Computed values

When Mg₂O₃Zn (space group #164) (+3% strain along [0001], no Poisson relaxation) is calculated with HSE06@PBE, the calculated VBM–CBM gap is 4.36 eV.
We ran RPBE on zinc-blende Si₀.₅Ge₀.₅ and found that its enthalpy of formation is 0.04 eV per atom.
When LiBr (space group P63/mmc) is calculated with GW (G0W0 from PBE), the calculated direct gap Eg,dir is 7.234 eV. When LiBr (Fm-3m) is measured, the optical gap is 7.2 eV (lowest absorption peak).
When 2H-SSeW ((0001) in-plane biaxial strain of +1%) is calculated with optB88-vdW, the hole effective mass (harmonic mean over directions) is 0.753 m₀, the energy relative to the unstrained structure is 2.884 meV per atom and the average in-plane stress (tensile positive) is 2.395 GPa.
When Cd₂S₈SeTeZn₈ (space group #6) is calculated with PBEsol, the hole effective mass (harmonic mean over directions) is 0.315 m₀.
We ran r²SCAN on MnAu (space group Pm-3m) (-0.5% uniaxial strain along [001]) and found that its total magnetic moment per atom is 0.00 μB/atom.
We ran r²SCAN on Al₂LaO₆Sc (space group #164) and found that its calculated VBM–CBM gap is 4.00 eV.
When Ti3Pt (space group Pm-3n) is calculated with RPBE, the calculated VBM–CBM gap is 0.00 eV. Experimentally, it has a band gap of 0 eV (a metal, no gap).
We ran PET-OMat-S (machine-learned potential) on A15 IrTi₃ and found that its mean atomic volume is 15.8 Å³ per atom. As measured, IrTi3 (Pm-3n) has a volume of 15.64 Å³/atom (diffraction).
We ran PW91 on AuCuNi₄Sn₂ (space group #166) ((0001) in-plane biaxial strain of +4.5%) and found that its DOS within ~0.2 eV of EF is 0.552 states/eV per atom.
When MoAs (space group P63/mmc) (on the lattice of CrAs) is calculated with PBEsol, the average nearest-neighbor distance is 2.489 Å and the mean Mo-site bond distance (CN = 8) is 2.559 Å.
We ran r²SCAN on Ge₂Y (space group #191) and found that its mean atomic volume is 21.6 Å³ per atom.